DFT results

SnGeSi6 (Pmm2), at 3 GPa
functional: MS2
volume: 21.3 Å³ per atom

orthorhombic Nb₃B₄ (Immm, no. 71)
functional: optPBE-vdW
volume: 10.6 Å³ per atom
observed: volume 10.97 Å³/atom (diffraction)

orthorhombic CaKI₂Br (Cmcm, no. 63)
functional: PET-OMat-S+D3(BJ) (machine-learned potential)
volume: 36.5 Å³ per atom

rhombohedral H₃SBr (R3m, no. 160), -1.5% uniaxial strain along [1-100]
functional: PET-OMat-S+D3(BJ) (machine-learned potential)
volume: 15.3 Å³ per atom